Computed values

Rb2PdC2 (space group P-3m1) was studied in HSE06, where its theoretical band-gap energy equals 2.4 eV. In the lab, it shows an optical gap of 2.77 eV (at the absorption edge's inflection point, at an unstated temperature, by diffuse reflectance, on a powder).
LaYIrI (space group P-3m1) was studied in PBEsol, where its ρ(300 K) equals 52 uOhm cm.
VReO6 (space group P1) was studied in r²SCANh, where its theoretical direct band gap equals 2.33 eV and its theoretical density equals 5.31 g/cm3.
Within r2SCAN, ZnIn2Te4 (space group I-42m) is found to have a net magnetic moment μ of 0.0 μB per atom.
ordered ScHf1.5Ti3.5N6 (space group P4/mmm) (compare: mixture) was studied in BEEF-vdW, where its energy of formation ΔEf at the BEEF-vdW level equals -1.652 eV/atom, its BEEF-vdW ensemble spread in E_form equals 0.233 eV/atom, its ensemble uncertainty of the reaction energy for formation from the competing phases equals 9 meV/atom and its fraction of ensemble samples in which its formation from the competing phases is energetically favourable equals 0.0 %.
Ti2AlC MAX phase (space group P63/mmc) was studied in r2SCAN, where its root mean square Fermi velocity equals 5.18 10⁵ m/s and its ratio of the second-smallest to the smallest plasma frequency equals 2.0.
Sc2MoO6 (space group P-31m) was studied in r²SCAN+rVV10, where its theoretical EP at the smallest direct gap equals 0.84 eV.
Within r2SCAN, phenakite-type Li2BeF4 is found to have an ε_inf of 1.78.
Within PBEsol, LaAu2Si2 (space group I4/mmm) is found to have an intrinsic (phonon-limited) resistivity along the easy transport direction at 300 K of 13.88 uOhm cm, a ratio of the largest to the smallest principal resistivity of 1.22, a resistivity due to phonon scattering at 77 K, calculated with Ziman's formula of 2.88 uOhm cm, a temperature coefficient of the phonon-limited resistivity at 300 K of 0.36 % per K, a Drude transport lifetime τtr at T = 300 K of 13.4 fs and a DFT-PBEsol intraband plasma frequency of 4.82 eV.
Within at 0 K, r²SCAN, Ag2HgI2Br2 (space group C2) is found to have a max. clamped EO coefficient rij of 16.41 pm/V, a clamped n³r along the optimal direction of 153.0 pm/V and a max. n³r^S/ε (ε parallel to the field) of 17.21 pm/V.
Within r²SCAN, static, by perturbation theory, CsTaO2(OH)2 (space group P31m) is found to have a d_powder(ω = 0) of 4.24 pm/V and a static SHG coefficient d for parallel polarizations in the optimal direction of 7.49 pm/V.
Within r2SCAN, LaIn2Sn (space group P4/mmm) is found to have a ρ(300 K) of 17 uOhm cm.
Within r2SCAN, RhSi (space group P-62m) is found to have an atomic volume of 15 Å³/atom. As measured, RhSi (P21/c) has a volume of 13.04 Å³/atom (diffraction).
Within HSE06, Mo2Sb3BO12 (space group C2/c) is found to have a theoretical direct band gap of 3.50 eV.
NaBaCoH6 (space group F-43m) was studied in r2SCAN, where its ε_inf equals 3.53, its wavenumber of the lowest optical phonon at the Γ point equals 117 cm⁻¹ and its highest optical phonon frequency for q → 0 including the nonanalytic term equals 1799 cm⁻¹.
SrLaTe2 (space group P4/nmm) was studied in PBE, where its atomic volume equals 36 Å³/atom.